Calculated properties

## La2AsSe (P4/mmm, no. 123)
LDA results
mean atomic volume: 27.5 Å^3/atom

## Al5N4As (I-4m2)
PET-OMat-S (machine-learned potential) results
mean atomic volume: 12.5 Å^3/atom

## ordered Sn0.125Si0.875 (Amm2, no. 38)
GFN1-xTB (tight binding) results
mean atomic volume: 23.0 Å^3/atom

## antifluorite lithium oxide, +1.5% strain applied along the [001] axis
PET-OMAD-S (machine-learned potential) results
mean atomic volume: 8.1 Å^3/atom
measured: unstrained Li2O (Fm-3m): volume = 8.26 Å³/atom (diffraction)

## LiCuAl2Se4 (I-4)
PET-MAD-S 1.6+D3(BJ) (machine-learned potential) results
mean atomic volume: 21.9 Å^3/atom

## 1T-titanium disulfide
r2SCAN+rVV10 results
mean atomic volume: 19.2 Å^3/atom
measured: volume = 18.96 Å³/atom (diffraction)

## La2In2O2Se3S (Pmc2_1, no. 26)
HISS results
mean atomic volume: 21.2 Å^3/atom

## Sc2SnO (R-3m, no. 166)
MS-PBEl results
mean atomic volume: 17.1 Å^3/atom

## LiCu3TiTe4 (P-43m, no. 215), (111)-plane biaxial strain: +3%
HSEsol+SOC results
mean atomic volume: 25.2 Å^3/atom

## CsVTe2 (C2/c, no. 15)
LDA results
mean atomic volume: 36.2 Å^3/atom

## ordered Ba0.25Sr0.75O (Pm-3m, no. 221), P = 8 GPa
PBEsol results
mean atomic volume: 16.6 Å^3/atom

## ordered Ba0.5Sr0.5Sn2As2 (P2/m, no. 10)
r2SCAN+rVV10+SOC results
mean atomic volume: 28.3 Å^3/atom

## CsAuZnSe2 (Cmme, no. 67)
HSE06 results
mean atomic volume: 30.1 Å^3/atom

## PdSnF6 (R-3, no. 148), (0001)-plane biaxial strain: +0.75%
r2SCAN results
remark: doubtful: two programs disagree under PBEsol
mean atomic volume: 14.8 Å^3/atom

## C15 Laves phase TaV2
PET-MAD-S 1.6 (machine-learned potential) results
mean atomic volume: 14.9 Å^3/atom
measured: volume = 15.29 Å³/atom (diffraction)

## Cs2AuBr (R3m, no. 160)
r2SCAN results
mean atomic volume: 48.4 Å^3/atom